Simulation summary

optB86b-vdW run on MAX-phase GaV2C, (0001) plane strained biaxially by +3% finished: density of states within about 0.2 eV of the Fermi energy = 0.605 states/eV per atom, strain energy E_s = 20.23 meV/atom, direction-averaged in-plane stress σ_ip (positive for tension) = 8.747 GPa
rVV10 run on ReW2 (space group Cmmm, #65) finished: density of states within about 0.2 eV of the Fermi energy = 0.712 states/eV per atom
PET-OMAD-S (machine-learned potential) run on CdMgSe2 (space group I-42d, #122) finished: bulk modulus B_0 = 49 GPa
HISS run on SnCu2S3 (space group Imm2, #44), (001) plane strained biaxially by +1% finished: mean atomic volume = 20.3 Å³ per atom; vs expt.: unstrained SnCu2S3 (Cc): volume 20.11 Å³/atom (diffraction)
hybrid DFT (HSE06) run on CuPt2Hf (space group I4/mmm, #139) finished: lowest optical phonon frequency at Γ (imaginary shown as negative) = 117.4 cm^-1
rMGGAC run on TaLi3S4 (space group P-43m, #215) finished: hole effective mass m_h* harmonically averaged over directions = 2.186 m0
PET-OMAD-S (machine-learned potential) run on ScInN2 (space group Amm2) finished: formation energy = -0.91 eV/atom
r2SCAN+rVV10 run on wurtzite CdTe (space group P63mc) finished: mean atomic volume = 34.6 Å³ per atom; vs expt.: CdTe (F-43m): volume 34.01 Å³/atom (diffraction)
DFT (r2SCAN) run on ZnLiNaS2 (space group P3m1, #156) finished: average lattice thermal conductivity at room temperature = 3.336 W/(m K), κ_lat ⊥ c at room temperature = 4.077 W/(m K), lattice thermal conductivity κ_L along c at room temperature = 1.854 W/(m K), orientation-averaged phonon thermal conductivity at room temperature for isotopically pure material = 3.384 W/(m K)
PBEsol+DMFT run on C54 TiSi2 (space group Fddd, #70), (010) plane strained biaxially by -1% finished: max. long-lived d moment (PM state) = 0.064 μB, largest instantaneous d-electron local moment = 1.639 μB, quasiparticle mass enhancement 1/Z = 1.092
hybrid DFT (HSE06) run on BaGa3Al4 (space group P4/mmm) finished: density of states within about 0.2 eV of the Fermi energy = 0.197 states/eV per atom
Stillinger-Weber (force field) run on Zn4S2SeTe (space group P-4m2, #115) finished: mean atomic volume = 23.0 Å³ per atom
DFT (r2SCAN) run on Al4CuAg2Ir (space group P3m1, #156), under uniaxial strain of -1.6% in the [11-20] direction finished: ⟨ε_⊥⟩ = 0.596 %
DFT (LDA) run on Zn3CdSSe3 (space group Cm, #8) finished: calculated energy band gap = 0.81 eV
rev-vdW-DF2 run on InScLuMg (space group F-43m, #216) finished: formation energy = -0.27 eV/atom
r2SCAN+SOC run on Al2PtRu (space group Pmmm, #47) finished: density of states within about 0.2 eV of the Fermi energy = 0.206 states/eV per atom, average v_F = 7.562 10⁵ m/s
DFT (r2SCAN) run on chalcopyrite AlAgSe2 finished: calculated smallest direct gap = 1.776 eV; vs expt.: band gap 2.7 eV (powder, diffuse reflectance)
SOGGA run on ZnLaSbN (space group R3m, #160) finished: mean atomic volume = 22.1 Å³ per atom
hybrid DFT (HSE06) run on WO3 (space group Pbcm) finished: calculated energy band gap = 2.69 eV; vs expt.: WO3 (phase not stated): band gap 2.8 eV (orthorhombic)
MACE-MPA-0+D3(BJ) (machine-learned potential) run on GaYCO (space group P6_3mc, #186) finished: formation energy = -1.44 eV/atom
PET-OMAD-S (machine-learned potential) run on Ta3MoSi2 (space group Cmmm) finished: lowest optical phonon frequency at Γ (imaginary shown as negative) = 91.05 cm^-1
DFT-PBEsol run on SrNiCuSi (space group R3m) (remark: without LO-TO splitting) finished: maximum zone-center phonon frequency (no LO-TO splitting) = 355 cm^-1
DFT (LDA) run on AlAg4 (space group Immm, #71) finished: calculated energy band gap = 0.00 eV
DFT-PBEsol run on BaGeP (space group P-6m2, #187) finished: bulk resistivity × MFP, basal plane = 13.65 10⁻¹⁶ Ω m², ρλ along the c-axis = 25.32 10⁻¹⁶ Ω m²
hybrid DFT (HSE06) run on WSrS4 (space group I4_1/a, #88), lattice parameters set to CaWS4 values finished: mean distance to the closest neighbouring atom = 2.317 Å, average Sr-site bond length (8 nearest neighbors) = 3.060 Å
DFT-PBEsol run on RuBa2H6 (space group Fm-3m, #225) finished: volumetric mass density = 5.090 g/cc, mean distance to the closest neighbouring atom = 1.965 Å, unit cell dimension a = 7.927 Å, average Ba-site bond length (12 nearest neighbors) = 2.815 Å
sX-LDA run on GaCu4Y (space group Cmmm, #65) finished: calculated energy band gap = 0.00 eV
vdW-DF-cx run on BiNbO4 (space group C2/c), -1% biaxial strain in the (001) plane finished: calculated energy band gap = 2.56 eV; vs expt.: unstrained BiNbO4 (phase not stated): band gap 3.5 eV
HSE06+D3 run on Ga2TeS (space group P6_3mc, #186), (0001) plane strained biaxially by +2.4% finished: calculated smallest direct gap = 1.399 eV, strain energy E_s = 10.42 meV/atom, direction-averaged in-plane stress σ_ip (positive for tension) = 2.324 GPa
DFT-PBEsol run on LiO (space group P-62m, #189), under uniaxial strain of +2% in the [1-100] direction (remark: without LO-TO splitting) finished: maximum zone-center phonon frequency (no LO-TO splitting) = 893 cm^-1; vs expt.: unstrained LiO (P63/mmc): highest zone-centre phonon 790 cm⁻¹ (powder, Raman)
r2SCAN-L run on NbTaAg6S8 (space group P-4m2, #115) finished: hole effective mass m_h* harmonically averaged over directions = 0.847 m0
optB88-vdW run on ScGe2SbSe5 (space group P3m1) finished: mean atomic volume = 26.6 Å³ per atom